Simulation summary

Al3GeN5Zn (#1) by DFT-HSE06 → computed band gap 3.9 eV
AsCuSiZr (#129) by DFT-r2SCAN → density 6.63 g cm⁻³, energy relative to the most stable decomposition products 13 meV per atom, cohesive energy Ec 4.95 eV/atom, N(EF) 0.15 per eV per atom
OsRu3Si2Zr2 (#224) by DFT-r2SCAN → formation energy per atom -0.7 eV/atom
MoNb2O14S2 (#2) by r2SCAN+rVV10 → formation energy per atom -2.1 eV/atom
AsNaPtS2 (#29), (010)-oriented surface, against: InP by r2SCAN+rVV10 → E_vac − E_VBM (semilocal DFT) 6.19 eV, electron affinity χ from a semilocal functional 4.49 eV
BeLiO4V (#82), (110)-oriented surface by DFT-r2SCAN → surface formation energy 0.8 J/m2
Ag3Hg2Mg2Na2S14Tl5 (#21), (011)-oriented surface by DFT-r2SCAN → surface formation energy 0.4 J/m2
brannerite-type zinc metavanadate by DFT-HSE06 → computed direct gap Eg^dir 3.82 eV [lab value: smallest direct gap 2.6 eV (powder, diffuse reflectance)]
AlAs4GaIn2 (#17) by DFT-r2SCAN → density 5.11 g cm⁻³, energy relative to the most stable decomposition products 6 meV per atom, cohesive energy Ec 3.30 eV/atom
HfRuTe (#216), (111)-oriented surface by DFT-r2SCAN (remark: may be polar) → surface formation energy 1.6 J/m2
K3SrCaY3Mn4O16 (Pm) by DFT-r2SCAN (remark: the magnetic order is undecided) → maximum local magnetic moment 2.37 Bohr magnetons, saturation magnetisation μ_0M_s 0.20 T, FM stabilisation energy against the most favourable competing order -3 meV per magnetic atom
InTiS2 (R-3m) by DFT-r2SCAN → modulus of elasticity in shear 22 GPa, modulus of elasticity in tension 58 GPa
CrHg3O5 (#143) by DFT-r2SCAN → modulus of elasticity in shear 14 GPa, modulus of elasticity in tension 37 GPa
CaO9Zr4 (#12) by DFT-HSE06 → computed band gap 3.5 eV
AlGaTe2 (#36) by r2SCAN+rVV10 → computed direct gap Eg^dir 1.75 eV
AgAlSi2As4 (I-4) by HSE06+D3 → computed band gap 1.6 eV